tetragonal Pt2Si | PBE | volume 15.8 Å3/atom; vs expt.: volume = 15.49 Å³/atom (diffraction)
IrNbPtW5 (Pmm2, no. 25) | vdW-DF-cx | volume 15.8 Å3/atom
AlAs5Ga4 (R3m, no. 160) | GFN1-xTB (tight binding) | volume 23.6 Å3/atom
Cr4FeMnS8 (F-43m, no. 216) | PBE (remark: not the ground state) | volume 18.3 Å3/atom
bcc Fe (Im-3m, no. 229), -1.2% axial strain in the [001] direction | CHGNet 0.3.0 (machine-learned potential) | volume 11.5 Å3/atom; vs expt.: unstrained Fe (Im-3m): volume = 11.84 Å³/atom (diffraction)
AsAuSSe (R3m, no. 160), external pressure of 3 GPa | vdW-DF-cx | volume 22.7 Å3/atom
SSn2Te (C2/m, no. 12) | PBE | volume 29.5 Å3/atom
Ag2FNa2P (P4mm, no. 99), external pressure of 10 GPa | r²SCAN | volume 15.4 Å3/atom
C6NbTa5 (P-6, no. 174), external pressure of 6 GPa | PBE | volume 12.0 Å3/atom
N4TiV2W (Pmm2, no. 25) | GFN1-xTB (tight binding) | volume 8.1 Å3/atom
In2NSe (R-3m, no. 166) | PET-OMat-S (machine-learned potential) | volume 18.7 Å3/atom
Co2Ga3Ir (P4/mmm, no. 123) | r²SCAN (remark: doubtful) | volume 12.4 Å3/atom